DFT results

[PET-OMAD-S (machine-learned potential)] NaCl-type MgSe: shear modulus (Hill average) = 42.32 GPa, Young's modulus (Hill average) = 103.8 GPa, elastic constant C11 = 124.7 GPa, elastic constant C12 = 32.38 GPa, elastic constant C44 = 39.93 GPa, Poisson's ratio (Hill average) = 0.226
[PET-OMat-S (machine-learned potential)] BGaP₂ [P3m1]: shear modulus (Hill average) = 74.31 GPa, Young's modulus (Hill average) = 179.3 GPa, elastic constant C11 = 183.5 GPa, elastic constant C12 = 50.97 GPa, elastic constant C13 = 42.15 GPa, elastic constant C33 = 294.5 GPa
[SevenNet-0 (machine-learned potential)] PdCo3Ge2Si2 [Pm]: shear modulus (Hill average) = 45.47 GPa, Young's modulus (Hill average) = 124.5 GPa
[EAM (force field)] fcc Al: shear modulus (Hill average) = 30.20 GPa, Young's modulus (Hill average) = 80.37 GPa, elastic constant C11 = 116.7 GPa, elastic constant C12 = 60.25 GPa, elastic constant C44 = 31.61 GPa, Poisson's ratio (Hill average) = 0.331; vs lab value: shear modulus 26 GPa (bulk), Young's modulus 70 GPa (fcc), C11 108 GPa (fcc, single crystal, 298 K), C12 60.7 GPa (fcc, 298 K), C44 28.21 GPa (cubic, single crystal), Poisson's ratio 0.33 (cast)
[PBE+D3(BJ)] ordered W₀.₇₅Mo₀.₂₅Se₁.₅Te₀.₅ [Pmm2]: shear modulus (Hill average) = 42.29 GPa, Young's modulus (Hill average) = 100.6 GPa, Poisson's ratio (Hill average) = 0.190
[PBE] α-GeTe [R3m]: shear modulus (Hill average) = 23.88 GPa, Young's modulus (Hill average) = 57.72 GPa, elastic constant C11 = 88.05 GPa, elastic constant C12 = 18.01 GPa, elastic constant C13 = 18.59 GPa; vs lab value: shear modulus 20 GPa (resonant ultrasound spectroscopy at room temperature), Young's modulus 58.5 GPa (rhombohedral, ceramic, 300 K, derived from ultrasonic sound velocities)
[MACE-MPA-0 (machine-learned potential)] Ru₆Ta₅Ti [P2/m]: shear modulus (Hill average) = 92.03 GPa, Young's modulus (Hill average) = 245.0 GPa, Poisson's ratio (Hill average) = 0.331, longitudinal speed of sound in a polycrystal = 5.169 km/s, transverse speed of sound in a polycrystal = 2.597 km/s, elastic Debye temperature = 345.5 K
[SevenNet-l3i5 (machine-learned potential)] Hf2VC3 [P-3m1]: shear modulus (Hill average) = 167.3 GPa, Young's modulus (Hill average) = 411.5 GPa, elastic constant C11 = 475.6 GPa, elastic constant C12 = 145.4 GPa, elastic constant C13 = 151.8 GPa, elastic constant C33 = 437.8 GPa
[EAM (force field)] AgCu₂Ni [P2]: shear modulus (Hill average) = 22.12 GPa, Young's modulus (Hill average) = 62.34 GPa, Poisson's ratio (Hill average) = 0.409, longitudinal speed of sound in a polycrystal = 3.972 km/s, transverse speed of sound in a polycrystal = 1.557 km/s, elastic Debye temperature = 221.4 K
[GFN1-xTB (tight binding)] ordered Si₀.₅Sn₀.₅ [P3m1]: shear modulus (Hill average) = 23.51 GPa, Young's modulus (Hill average) = 62.47 GPa, elastic constant C11 = 95.36 GPa, elastic constant C12 = 45.70 GPa, elastic constant C13 = 40.65 GPa, elastic constant C33 = 102.1 GPa
[PET-OMat-S+D3(BJ) (machine-learned potential)] ordered Ta₀.₅Nb₀.₅N [C2]: shear modulus (Hill average) = 229.4 GPa, Young's modulus (Hill average) = 564.2 GPa, Poisson's ratio (Hill average) = 0.230, longitudinal speed of sound in a polycrystal = 7.509 km/s, transverse speed of sound in a polycrystal = 4.446 km/s, elastic Debye temperature = 663.3 K
[r2SCAN] normal spinel Mg₂O₄Sn [Fd3̄m]: shear modulus (Hill average) = 73.07 GPa, Young's modulus (Hill average) = 189.9 GPa, elastic constant C11 = 214.1 GPa, elastic constant C12 = 129.9 GPa, elastic constant C44 = 105.7 GPa
[SevenNet-0 (machine-learned potential)] Si₆TaW₂ [Fmmm]: shear modulus (Hill average) = 64.44 GPa, Young's modulus (Hill average) = 175.2 GPa
[PET-MAD-S 1.6 (machine-learned potential)] ordered Sn₂.₅Ge₀.₅C₂ [Imm2]: shear modulus (Hill average) = 63.76 GPa, Young's modulus (Hill average) = 159.9 GPa, Poisson's ratio (Hill average) = 0.254, Vickers hardness (empirical estimate) = 9.628 GPa, longitudinal speed of sound in a polycrystal = 5.416 km/s, transverse speed of sound in a polycrystal = 3.111 km/s
[GFN1-xTB (tight binding)] ordered Si₀.₇₅Ge₀.₂₅ [P4̄m2]: shear modulus (Hill average) = 42.60 GPa, Young's modulus (Hill average) = 108.7 GPa, elastic constant C11 = 144.3 GPa, elastic constant C12 = 38.47 GPa, elastic constant C13 = 60.19 GPa, elastic constant C33 = 122.0 GPa
[PBE+D3(BJ)] Se [P3₁21]: shear modulus (Hill average) = 20.18 GPa, Young's modulus (Hill average) = 49.28 GPa, energy relative to the P3221 structure = 0.01 meV/atom; vs lab value: shear modulus 6.46 GPa (gray), Young's modulus 23.4 GPa (trigonal, isotropic value calculated from elastic data)
[PBE] Ba₃O₇V₂ [I4/mmm]: shear modulus (Hill average) = 59.78 GPa, Young's modulus (Hill average) = 152.1 GPa, elastic constant C11 = 189.7 GPa, elastic constant C12 = 84.78 GPa, elastic constant C13 = 71.18 GPa, elastic constant C33 = 171.9 GPa
[PBEsol] MgZnO2 [P3m1]: shear modulus (Hill average) = 43.18 GPa, Young's modulus (Hill average) = 116.9 GPa, energy relative to the R3m structure = -15.17 meV/atom
[PET-OMat-S (machine-learned potential)] CSi₃ [Cmcm]: shear modulus (Hill average) = 78.54 GPa, Young's modulus (Hill average) = 194.6 GPa, Poisson's ratio (Hill average) = 0.239, Vickers hardness (empirical estimate) = 11.86 GPa, longitudinal speed of sound in a polycrystal = 9.279 km/s, transverse speed of sound in a polycrystal = 5.436 km/s
[GFN1-xTB (tight binding)] ordered AlAs₀.₂₅P₀.₇₅ [P4̄3m]: shear modulus (Hill average) = 35.77 GPa, Young's modulus (Hill average) = 91.61 GPa, elastic constant C11 = 101.2 GPa, elastic constant C12 = 53.90 GPa, elastic constant C44 = 47.23 GPa, Poisson's ratio (Hill average) = 0.281
[MEAM (force field)] Co₃Fe₄Ni [Im3̄m]: shear modulus (Hill average) = 68.54 GPa, Young's modulus (Hill average) = 185.5 GPa, elastic constant C11 = 236.2 GPa, elastic constant C12 = 198.3 GPa, elastic constant C44 = 149.6 GPa
[SevenNet-0 (machine-learned potential)] GeMgO₃ [Cm]: shear modulus (Hill average) = 45.17 GPa, Young's modulus (Hill average) = 116.7 GPa, Poisson's ratio (Hill average) = 0.292, longitudinal speed of sound in a polycrystal = 5.997 km/s, transverse speed of sound in a polycrystal = 3.252 km/s, elastic Debye temperature = 481.9 K; vs lab value: GeMgO3 (ilmenite structure, R-3): longitudinal speed of sound 7.97 km/s (polycrystal), transverse speed of sound 4.21 km/s (polycrystal)
[PET-MAD-S 1.6 (machine-learned potential)] ordered Ta₀.₅Nb₀.₅C [Imma]: shear modulus (Hill average) = 132.6 GPa, Young's modulus (Hill average) = 334.5 GPa, highest zone-centre vibration of the computed cell = 628.6 cm⁻¹, energy relative to the R-3m order = 1.809 meV/atom, Poisson's ratio (Hill average) = 0.261, longitudinal speed of sound in a polycrystal = 6.097 km/s
[PBEsol] AsBr₂Pb₂Rb [P6̄m2]: shear modulus (Hill average) = 13.40 GPa, Young's modulus (Hill average) = 35.03 GPa, elastic constant C11 = 40.93 GPa, elastic constant C12 = 23.31 GPa, elastic constant C13 = 22.10 GPa, elastic constant C33 = 57.99 GPa
[SevenNet-0 (machine-learned potential)] MoTi [Cmmm]: shear modulus (Hill average) = 35.51 GPa, Young's modulus (Hill average) = 99.82 GPa, Poisson's ratio (Hill average) = 0.405, longitudinal speed of sound in a polycrystal = 5.478 km/s, transverse speed of sound in a polycrystal = 2.185 km/s, elastic Debye temperature = 292.1 K
[PET-OMAD-S (machine-learned potential)] CuS₂Zn [Pmc2₁]: shear modulus (Hill average) = 19.40 GPa, Young's modulus (Hill average) = 53.92 GPa
[SevenNet-l3i5+D3(BJ) (machine-learned potential)] N₂STi₂ [Cmc2₁]: shear modulus (Hill average) = 16.43 GPa, Young's modulus (Hill average) = 43.15 GPa, Poisson's ratio (Hill average) = 0.313, longitudinal speed of sound in a polycrystal = 4.442 km/s, transverse speed of sound in a polycrystal = 2.316 km/s, elastic Debye temperature = 300.6 K
[PET-OMat-S (machine-learned potential)] ordered In₀.₇₅Al₀.₂₅P₀.₂₅Sb₀.₇₅ [R3m]: shear modulus (Hill average) = 10.95 GPa, Young's modulus (Hill average) = 30.71 GPa, elastic constant C11 = 74.94 GPa, elastic constant C12 = 49.09 GPa, elastic constant C13 = 39.18 GPa, elastic constant C33 = 68.04 GPa
[MACE-MPA-0 (machine-learned potential)] CuIr [P4/mmm]: shear modulus (Hill average) = 65.58 GPa, Young's modulus (Hill average) = 178.8 GPa, elastic constant C11 = 356.0 GPa, elastic constant C12 = 175.4 GPa, elastic constant C13 = 186.0 GPa, elastic constant C33 = 219.1 GPa
[MACE-MPA-0+D3(BJ) (machine-learned potential)] beta-N₄Sn₃: shear modulus (Hill average) = 36.16 GPa, Young's modulus (Hill average) = 99.85 GPa, elastic constant C11 = 189.2 GPa, elastic constant C12 = 113.8 GPa, elastic constant C13 = 103.9 GPa, elastic constant C33 = 237.9 GPa; vs lab value: N4Sn3 (γ, spinel, Fd-3m): shear modulus 64 GPa (nanoindentation)
[LDA] Te [P3₁21] (remark: doubtful): shear modulus (Hill average) = 26.15 GPa, Young's modulus (Hill average) = 64.78 GPa, elastic constant C11 = 61.09 GPa, elastic constant C12 = 15.04 GPa, elastic constant C13 = 37.83 GPa, elastic constant C33 = 97.23 GPa; vs lab value: shear modulus 16.7 GPa (A8), Young's modulus 41.369 GPa, C11 32.6 GPa (at room temperature, on a single crystal), C12 9.1 GPa (single crystal), C13 24.9 GPa (single crystal), C33 70.8 GPa (single crystal)
[MACE-MPA-0 (machine-learned potential)] HfMg₄O₈Sn [P2/m]: shear modulus (Hill average) = 79.11 GPa, Young's modulus (Hill average) = 200.4 GPa, Poisson's ratio (Hill average) = 0.267, longitudinal speed of sound in a polycrystal = 6.829 km/s, transverse speed of sound in a polycrystal = 3.851 km/s, elastic Debye temperature = 563.2 K